NaAsSTe in No. 25 / PBE / DOS within ~0.4 eV of EF: 0.316 states/eV per atom
Ba2ZrSnO6 in No. 123 / r2SCAN / me*: 0.33 mₑ
Mg3SeTe2 in P-3m1 / PBEsol / minimum optical phonon frequency ω_min at the Γ point (imaginary modes negative): 65.16 cm⁻¹
rhombohedral Sb in R-3m, -1.5% biaxial strain in the (10-10) plane / PBEsol / mean atomic volume: 29 Å3/atom; vs experimental value: unstrained Sb (R-3m): volume 30.21 Å³/atom (299 K, diffraction)
Ta2W3 in Fmmm, +2.4% biaxial strain in the (010) plane, other dimensions held / PBEsol / DOS within ~0.2 eV of EF: 0.610 states/eV per atom / E_strain: 33.63 meV per atom / avg. in-plane stress (+ = tension): 13.08 GPa
WP2 in C2/m, -1.5% uniaxial strain along [010] / PBEsol / mean atomic volume: 14 Å3/atom; vs experimental value: unstrained WP2 (C2/m): volume 14.60 Å³/atom (diffraction)
Co3NiSiGe in No. 6 / LDA (remark: doubtful: it includes the strain energy of another functional's geometry) / heat of formation: -0.4 eV per atom
KBi2 in No. 227, (001) in-plane biaxial strain of +1.2% / PBE+D3(BJ) (remark: doubtful: the k-mesh, or the interpolation on it, may be too coarse) / E_strain: -0.135 meV per atom / avg. in-plane stress (+ = tension): 0.114 GPa
D022 VPd3, in the TaPd3 lattice / LDA / net magnetization: 0.1 μ_B/atom
CdSnO2 in No. 99, pressurized to 3 GPa / PBE+D3(BJ) / theoretical density: 6.962 g/cc / relative volume variation: -8.151 %
WSSe, sheet / PBEsol / theoretical Eg^dir: 1.861 eV
PbFe2O4 in No. 9 / PBE / net magnetization: 0.0 μ_B/atom